Formula, Symmetry, lab value, Functional, Mean atomic volume [A^3/atom]
matlockite-type CaIF, P4/nmm, -, r2SCAN+rVV10, 23.9
BaPdSi, P2_13, -, r2SCAN, 25.1
ZrGeTe, P4/nmm, volume 21.42 Å³/atom (diffraction), r2SCAN+D4, 23.1
AlB2-type BaGa2, P6/mmm, -, r2SCAN+rVV10, 28.4